Simulation summary

At the r2SCAN level, tetragonal cesium superoxide (space group I4/mmm) ((001)-plane biaxial strain: -3.6%, cell clamped out of plane) shows a computed bandgap energy of 0.0 eV.

According to r2SCAN, NbWCo4 (space group F-43m) has a magnetization M of 1.1 μB/atom.

At the HSE06@PBE level, ordered W0.25Mo0.75SSe (space group Pm) (biaxial ε_∥ = +1%, (001) plane) shows a computed bandgap energy of 1.2 eV.

In experiments on TiPdGe (P-62m), the volume is 15.52 Å³/atom (293 K, diffraction). According to CHGNet 0.3.0 (machine-learned potential), TiPdGe (space group P-62m) has an atomic volume of 16 Å3/atom.

According to PBE+D3(BJ), ordered ZrSe1.5Te0.5 (space group P3m1) has a computed bandgap energy of 0.0 eV.

According to PBE, ordered Ga0.5Al1.5O3 (space group Cm) (biaxial ε_∥ = +1%, (100) plane) has a harmonic average of the effective mass of holes over crystal directions of 3.572 mₑ, a strain energy of 1.607 meV atom⁻¹ and a half-trace of the in-plane stress tensor (compression negative) of 2.736 GPa.

According to PBEsol, MoNi3Ge2Si2 (space group Pm) (remark: doubtful: it includes the strain energy of another functional's geometry) has a ΔH_f of -0.3 eV/atom.

According to PBEsol, AgIn (space group P-6m2) (biaxial ε_∥ = -2%, (11-20) plane) has an a-axis lattice constant of 3.167 Å, a c-axis length of 4.432 Å, a density of 9.376 g/cc, an average nearest-neighbor distance of 2.879 Å, a shortest center-to-vertex distance in the Ag coordination polyhedron of 2.879 Å and a longest center-to-vertex distance in the Ag coordination polyhedron of 3.287 Å.